Within HSE06, Mg4Ni2GeO8 (space group I4/mmm) is found to have a site magnetic moment (max.) of 1.68 μB, a μ_0M_s of 0.00 T and an energy change from FM to the most stable non-FM ordering of -113 meV per magnetic atom. NaIrSn4 (space group I4/mcm) was studied in r2SCAN, where its total magnetic moment per atom equals 0.00 μ_B/atom. Within r2SCAN, HfTaCo2H6 (space group Amm2, orthorhombic) is found to have a volume of 7.3 Å3/atom. La2FeVO6 (space group P21/c, monoclinic) was studied in r²SCAN+U, where its theoretical density equals 6.55 g/cm³ and its E_hull (compound itself excluded from the hull) equals 2 meV per atom. Within r2SCAN, Ta4CoAs(101) (space group I422, tetragonal) (no spin) is found to have a surface formation energy of 2.71 J/m². Within r²SCAN+rVV10, MnF4 (space group Fdd2) is found to have a volume of 12.3 Å3/atom. Ag5Cu3S4 (space group C2/m, monoclinic) was studied in r²SCAN, on the structure from r²SCANh, where its optical relative permittivity at the r²SCAN level equals 8.01. Within r2SCAN, CaTi3O5 (space group Cmcm, orthorhombic) (remark: the magnetic order is undecided) is found to have a total magnetic moment per atom of 0.00 μ_B/atom. Li5NiOF5 (space group P4/mmm, tetragonal) was studied in r2SCAN, where its theoretical density equals 3.41 g/cm³ and its cohesive energy (E_coh) equals 4.43 eV atom⁻¹. Within r2SCAN, Na2Nb3Tc3Te6 (space group P-6) is found to have a total magnetic moment per atom of 0.00 μ_B/atom. vacancy-ordered double perovskite Cs2PdBr6 was studied in an optimally tuned hybrid with spin-orbit coupling, where its calculated Eg equals 2.63 eV. Experimentally, it has a band gap of 1.6 eV. Within r2SCAN, KW2N3 (space group R3m, rhombohedral) is found to have a volume of 11.6 Å3/atom. CsLiMoP2 (space group I-4m2, tetragonal) was studied in HSE06, where its calculated Eg equals 0.00 eV. Within r²SCAN+rVV10, CaV2O5 (space group Cmcm, orthorhombic) is found to have a calculated Eg of 1.36 eV. Within r²SCAN+rVV10, GaGeAsSe (space group P-3m1, trigonal) is found to have a formation energy from the elements of -0.34 eV atom⁻¹. Within r²SCAN+rVV10, Cs2Ti2BeAs4 (space group P42/mcm, tetragonal) is found to have a calculated Eg of 0.86 eV. FeHPO3 (space group P-1, triclinic) was studied in r²SCAN+U, where its volume equals 12.2 Å3/atom. Within r2SCAN, LiYTe2 (space group R-3m, rhombohedral) is found to have a volume of 29.0 Å3/atom. Within r²SCAN+U+rVV10, cubic Co3O4 is found to have a theoretical density of 6.10 g/cm³ and an E_hull (compound itself excluded from the hull) of -107 meV per atom. Experiment gives it a density of 6.073 g/cm³. Within r2SCAN, Li2ZrF6 (space group C2/c, monoclinic) is found to have a calculated Eg of 6.38 eV. ScMn6Sn6 (space group P6/mmm, hexagonal) was studied in PBE, where its site magnetic moment (max.) equals 2.33 μB, its μ_0M_s equals 0.66 T, its abs(P(EF)) equals 47 % and its energy change from FM to the most stable non-FM ordering equals 0.0 meV per magnetic atom. Experiment gives it an ordered moment of 2.19 μB (for Mn, 2 K, neutron diffraction). Within r2SCAN, Ba2Ag2CoO2Se2 (space group I4/mmm, tetragonal) is found to have a calculated minimum direct band gap of 1.20 eV. Measurements on it find a band gap of 1.49 eV (optical). Within r2SCAN, LiHfAs2 (space group R-3m, rhombohedral) (no spin) is found to have a volume of 20.3 Å3/atom. Within PBE, V2B2N (space group R-3m) is found to have a site magnetic moment (max.) of 0.90 μB, a μ_0M_s of 0.00 T, an abs(P(EF)) of 0.0 % and an energy change from FM to the most stable non-FM ordering of -21 meV per magnetic atom. Within HSE06, CsAuSb (space group C2/m, monoclinic) is found to have a calculated Eg of 0.41 eV. HgSc2Se4 (space group P-3m1, trigonal) was studied in HSE06, where its calculated Eg equals 1.23 eV. WNi2Ir (space group Pmn21, orthorhombic) was studied in r2SCAN, where its K0 equals 304 GPa. Within r2SCAN, NiFe5O6F2 (space group R-3m) is found to have a theoretical density of 5.16 g/cm³, an E_hull (compound itself excluded from the hull) of 86 meV per atom, a cohesive energy (E_coh) of 4.99 eV atom⁻¹ and a DOS at EF of 0.27 per eV per atom. CuCN2 (space group Cmcm, orthorhombic) was studied in r2SCAN, where its total magnetic moment per atom equals 0.00 μ_B/atom. Within r2SCAN, KMnCrTe2 (space group Cccm) is found to have a theoretical density of 4.60 g/cm³, an E_hull (compound itself excluded from the hull) of 29 meV per atom and a cohesive energy (E_coh) of 3.16 eV atom⁻¹. Within r2SCAN, AgPd2SnSe4 (space group R-3m, rhombohedral) is found to have a shear elastic modulus of 23 GPa and a modulus of elasticity in tension of 63 GPa. Within r2SCAN, D0a MoNi3 is found to have a theoretical density of 9.79 g/cm³, an E_hull (compound itself excluded from the hull) of -15 meV per atom, a cohesive energy (E_coh) of 4.95 eV atom⁻¹ and a DOS at EF of 0.75 per eV per atom.